First-principles data

With PBE+U, we obtain for hafnium(IV) oxide (P4₂/nmc, No. 137) a computed smallest direct gap of 4.721 eV. As measured, HfO2 (monoclinic, P21/c) has a smallest direct gap of 5.61 eV (powder, 300 K, diffuse reflectance).
With PBE, we obtain for LuGaO₃ (C2/m, No. 12) a computed smallest direct gap of 2.875 eV.
Calculations on YGa₂N₃ (Cm, No. 8) (external pressure of 7.5 GPa) with PBE yield a computed smallest direct gap of 1.371 eV.
With B3LYP, we obtain for 4H-germanium (P6₃/mmc, No. 194) ((0001) biaxial strain, ε = +1%) (remark: doubtful: the step to a band edge, which was taken from another method's bands, may not hold here) a computed smallest direct gap of 0.275 eV.
With r2SCAN+rVV10, we obtain for HfSSe (P3m1, No. 156) a computed smallest direct gap of 1.897 eV.
With HSE06@PBE, we obtain for Mg₄SeTe₃ (P3m1, No. 156) ((0001) biaxial strain, ε = +0.5%) a computed smallest direct gap of 2.711 eV.
With B3LYP, we obtain for BaCaTi2O6 (P4/mmm) (-0.5% uniaxial strain along [110]) a computed smallest direct gap of 3.818 eV.
With HSE06@PBE, we obtain for MgSnO₂ (P2₁/m, No. 11) a computed smallest direct gap of 3.284 eV.
Calculations on Cs₄PbCl₆ (R3̄c, No. 167) ((112̄0) in-plane biaxial strain of -2.4%, no out-of-plane cell relaxation) with HSEsol yield a computed smallest direct gap of 5.139 eV. Measurements on unstrained Cs4PbCl6 (R-3c) find an optical gap of 4.37 eV (optical absorption).
With PBE, we obtain for RbSrBr₂I (P4/mmm, No. 123) a computed smallest direct gap of 3.850 eV.
With HSE06, we obtain for CdHgTe₂ (P4̄m2, No. 115) (external pressure of 2 GPa) a computed smallest direct gap of 0.736 eV.
Calculations on InGa₃O₆ (R3, No. 146) ((0001) biaxial strain, ε = -1.5%) with HSE06@PBE yield a computed smallest direct gap of 4.315 eV. When In0.5Ga1.5O3 (alloy, monoclinic beta-Ga2O3 type (dominant), C2/m) is measured, the band gap is 4.55 eV (film).
Calculations on Ga₂In₃YN₆ (Amm2, No. 38) with PBE yield a computed smallest direct gap of 0.403 eV.
With HSE06, we obtain for BaSrHfZrO₆ (P4₂/m, No. 84) a computed smallest direct gap of 5.284 eV.
Calculations on In₃BP₄ (P4̄3m, No. 215) (external pressure of 2 GPa) with PBEsol yield a computed smallest direct gap of 0.989 eV.
Calculations on Pb3SnSe4 (P4/mmm) (+1.6% uniaxial strain along [110]) with HSE06 yield a computed smallest direct gap of 0.418 eV.